Formula; Space group; Functional; Result; lab value
monoclinic La2Bi3Te3I9; Cm; HSE06 with spin-orbit coupling; E_g^dir − E_g (HSE06+SOC) 0.04 eV; -
trigonal Sn3O(PO4)F; P3; r²SCAN; formation enthalpy -1.80 eV atom⁻¹; -
orthorhombic aluminum orthoarsenate; Cmmm; GGA-PBE; volume 9.3 Å³/atom; AlAsO4 (P3121): volume = 13.61 Å³/atom (173 K, diffraction)
WSb2O6; P-3; r²SCAN+D4; formation enthalpy -1.73 eV atom⁻¹; -
β-Li3TaO4; C2/c; r²SCAN; formation enthalpy -2.71 eV atom⁻¹; -
rhombohedral Li2AlB2; R-3m; GGA-PBE; volume 12.4 Å³/atom; -
rhombohedral PdGe2S2; R-3; r²SCAN; net spin moment 0.00 μB per atom; -
monoclinic Tl2PbHfS4; C2/c; r²SCAN+rVV10; volume 25.2 Å³/atom; volume = 25.19 Å³/atom (296 K, diffraction)
cubic LuMgCd2; Fm-3m; r²SCAN; net spin moment 0.00 μB per atom; -
orthorhombic Ac2Th2O6Te; Cmcm; r²SCAN, averaged at 300 K; average effective mass of holes 0.64 m_e; -
Mg2Ni3Ge; R-3m; r²SCAN; formation enthalpy -0.35 eV atom⁻¹; -
orthorhombic calcium dichloride; Pbcn; HSE06; formation enthalpy -2.58 eV atom⁻¹; CaCl2 (Pnnm): formation enthalpy = -795.8 kJ/mol, or -2.749 eV/atom